crystal  symmetry  system  method  remark  volume [Å3/atom]  measured
U$_{2}$BiN$_{2}$  #139  +2.4% biaxial strain in the (001) plane  DFT (PBEsol)  -  19  unstrained U2BiN2 (I4/mmm): volume = 19.37 Å³/atom (diffraction)
Sc5Ge3  P63/mcm  -  MACE-MPA-0 (machine-learned potential)  -  20  -
BaPtBiO6  P-31m  -  r2SCAN meta-GGA  -  16  -
full-Heusler ZrCo$_{2}$Ga  #225  -2% biaxial strain in the (001) plane  DFT (PBEsol)  -  13  -
Cs$_{2}$TlBiCl$_{6}$  #225  -  PET-OMAD-S+D3(BJ) (machine-learned potential)  -  35  -
RbTlZn$_{2}$P$_{2}$  #164  -  DFT (PBEsol)  -  24  -
WBO$_{4}$  #82  -  WC  -  16  -
RhMnNi2Se8  C2/m  at 4 GPa  rVV10  not the ground state  19  -
Mn$_{4}$PdPtNi$_{4}$  #83  -  DFT-LDA  -  12  -
Sc$_{3}$Au$_{2}$Zn$_{2}$Sn$_{2}$  #8  -  HSE06 hybrid DFT  -  20  -
AuAlS$_{2}$  #84  -  DFT-LDA  doubtful: it relaxed to a cell whose proportions differ from the given one's by over 8%  23  -
VNi$_{3}$  #194  -  HSE06 hybrid DFT  doubtful: a missing or small moment may come from starting with too little spin, or none  11  VNi3 (I4/mmm): volume = 11.31 Å³/atom (diffraction)
PbTe  P63mc  -  rev-vdW-DF2  -  37  PbTe (Fm-3m): volume = 33.73 Å³/atom (diffraction)
TiMoSi6C8  R3m  at 15 GPa  DFT (PBEsol)  -  10  -
chalcopyrite CdSnP2  I-42d  -3% biaxial strain in the (001) plane  SevenNet-l3i5 (machine-learned potential)  -  26  -
CuInGe$_{2}$O$_{6}$  #146  -  DFT (PBEsol)  -  11  -